DFT results

Compound  Symmetry  measured  Functional  Result
Ba₆Ca₂RuIr₃O₁₈  Cm, no. 8  -  HSE06 hybrid DFT  calculated least direct gap 0.43 eV
SmRh2  Fd-3m  formation enthalpy -197 kJ/mol, or -0.679 eV per atom (by direct synthesis calorimetry)  r2SCAN meta-GGA  energy of formation -0.75 eV/atom